Computed values

At the rVV10 level, alpha-germanium(II) selenide (under uniaxial strain of -0.5% in the [010] direction) shows a volume per atom of 25.0 A^3/atom. In the lab, unstrained GeSe (Pnma) shows a volume of 22.57 Å³/atom (diffraction).

At the HSE06+BSE level, Ba2ZnF6 (P-3m1) (+0.75% uniaxial strain along [0001]) shows an electron–hole binding energy of the lowest direct excitonic state of 1.718 eV and a n(589 nm) with excitonic effects of 1.656.

At the revTPSS level, tetragonal PdNi2Ga (P4/mmm, tetragonal) ((110) in-plane biaxial strain of +0.8%) shows a magnetic moment of 0.21 μ_B/atom.

According to DD-PBE0, tetragonal MgCdZn2S4 (I-42m, tetragonal) has a calculated direct band gap of 3.521 eV.

According to r2SCAN meta-GGA, CoPt4Ni (P4/mmm) has a near-Fermi-level density of states (DOS, window half-width ≈ 0.2 eV) of 0.781 states/eV per atom, a spin polarization P close to the Fermi level of -53.44 %, a polycrystalline shear modulus in the Voigt-Reuss-Hill approximation of 100.8 GPa, a VRH Young's modulus of 265.9 GPa, a C11 of 446.6 GPa and a C12 of 126.7 GPa.

According to DFT-LDA, monoclinic Y6In2GaP3 (C2/m, monoclinic) has a near-Fermi-level density of states (DOS, window half-width ≈ 0.4 eV) of 0.500 states/eV per atom.

According to DFT (PBEsol), monoclinic CdZn5SSe5 (Cm, monoclinic) (+3.6% shear, axes [001] and [010]) (remark: doubtful) has an average high-frequency dielectric constant of 7.164 and a long-wavelength index of refraction (isotropic average) of 2.677.

According to DFT (PBEsol), β-plumbic oxide (under uniaxial strain of -1.5% in the [100] direction) has a strain energy of 0.523 meV atom⁻¹ and an axial stress under uniaxial loading (tensile positive) of -0.806 GPa.

At the rVV10 level, hexagonal GeSb4Te7 (P-3m1) (+0.75% uniaxial strain along [11-20]) (remark: without LO-TO splitting) shows a highest-frequency Γ mode without LO–TO splitting of 158 cm-1.

According to r2SCAN meta-GGA, tetragonal Sc2PdCu (P4/mmm, tetragonal) has a formation energy of -0.61 eV/atom.

At the MACE-MPA-0+D3(BJ) (machine-learned potential) level, orthorhombic GaAlSe3 (Cmc21, orthorhombic) shows a volume per atom of 22.9 A^3/atom.

According to CAM-B3LYP, tetragonal SnCdSe2 (P-4m2, tetragonal) has a calculated energy gap of 3.08 eV.

According to MS-B86bl, tetragonal TaPd (P4/nmm, tetragonal) has a near-Fermi-level density of states (DOS, window half-width ≈ 0.2 eV) of 0.505 states/eV per atom and a mean carrier speed at the Fermi energy of 4.753 10⁵ m/s.

At the r2SCAN meta-GGA level, tetragonal MgAgP (P4/nmm, tetragonal) shows a bulk modulus K of 86 GPa.

At the HSE06 hybrid DFT level, trigonal lithium indium ditelluride (P-3m1, trigonal) (remark: without LO-TO splitting) shows a highest-frequency Γ mode without LO–TO splitting of 241 cm-1.

According to DFT (PBEsol), monoclinic Sr5CaO6 (C2/m, monoclinic) (remark: doubtful) has a me* of 0.51 m_0.